Simulation summary

Q: What does GW (G0W0 from PBE) give for ordered AlSe0.75S0.25 (P3m1)?
A: The calculated bandgap energy is 2.20 eV.

Q: What does B3LYP give for ordered Mg0.25Hg0.5Zn0.25Te (Pmm2) (-2% axial strain in the [001] direction)?
A: The calculated bandgap energy is 1.43 eV.

Task: estimate the AM05 result for TiFeN (P4/nmm) (spins 90° spiral).
Answer: calculated bandgap energy 0.00 eV

Task: estimate the rVV10 result for C14H16Ag2N6O8 (P-1) (P = 4 GPa).
Answer: calculated bandgap energy 2.39 eV

Task: estimate the HSE06 result for RbTlZn2P2 (P-3m1).
Answer: calculated bandgap energy 1.12 eV

Q: What does HSE06 give for CaSnO3 (calcium tin oxide) (R-3) (shear strain of +1.5% between the [1-100] and [11-20] directions)?
A: The calculated bandgap energy is 4.72 eV.
Measurements on unstrained CaSnO3 (R-3) find a band gap of 4.4 eV (powder, optical absorption).

Q: What does PBE0 give for CdFeC2O6 (R-3) (without spin polarization)?
A: The calculated bandgap energy is 4.54 eV.

Task: estimate the DD-r2SCANH result for Sr8Te3SeH8 (C2/m).
Answer: calculated bandgap energy 3.06 eV

Task: estimate the HISS result for Nb6MnTl (Pm-3).
Answer: calculated bandgap energy 0.00 eV

Q: What does evGW@r2SCAN give for Li9BiSb2 (Immm) (-0.75% biaxial strain in the (001) plane) (remark: doubtful: the k-mesh, or the interpolation on it, may be too coarse)?
A: The calculated bandgap energy is 1.20 eV.

Q: What does HSE06+D3(BJ) give for Se2I (C2/m)?
A: The calculated bandgap energy is 0.95 eV.

Task: estimate the HSE06 result for ZrTaNb (P3m1) (-3.6% biaxial strain in the (0001) plane).
Answer: calculated bandgap energy 0.00 eV

Task: estimate the r2SCAN+rVV10 result for ordered SnZn0.5Cd0.5Te2 (P3m1) ((0001) biaxial strain, ε = +1%).
Answer: calculated bandgap energy 0.27 eV

Task: estimate the HSE06 result for Pb4CdSeTe4 (I4/mmm).
Answer: calculated bandgap energy 0.87 eV

Task: estimate the HSE06 result for Fe3Mn2Pt4Au3 (P2/m).
Answer: calculated bandgap energy 0.00 eV

Q: What does GW (G0W0 from PBE) give for KOH (caustic potash) (R3m)?
A: The calculated bandgap energy is 6.35 eV.

Q: What does SCAN+rVV10 give for Tm2O2S (thulium oxysulfide) (P-3m1)?
A: The calculated bandgap energy is 0.69 eV.

Q: What does SCAN give for HfTi2PdNi3P4 (Pm) ((001) biaxial strain, ε = +2%)?
A: The calculated bandgap energy is 0.00 eV.

Q: What does PBEsol+DMFT give for MnGaGe (P4/nmm) ((001) biaxial strain, ε = +2.4%)?
A: The calculated bandgap energy is 0.00 eV.

Q: What does r2SCAN0 give for B6NP4As (P3m1) (P = 5 GPa)?
A: The calculated bandgap energy is 1.94 eV.

Task: estimate the PBEsol0 result for LiBaAgHfS4 (P-42c).
Answer: calculated bandgap energy 3.38 eV

Q: What does r2SCAN give for 2H-copper(I) aluminate (P6_3/mmc) (+1.5% (10-10) biaxial strain, out-of-plane dimension fixed)?
A: The calculated bandgap energy is 2.06 eV.

Task: estimate the HSE12 result for Rh5PtNi4 (P3m1) (-3.6% axial strain in the [0001] direction).
Answer: calculated bandgap energy 0.00 eV

Task: estimate the TPSSh result for Cs2InBiI6 (Fm-3m) ((111) biaxial strain, ε = -1.5%).
Answer: calculated bandgap energy 0.90 eV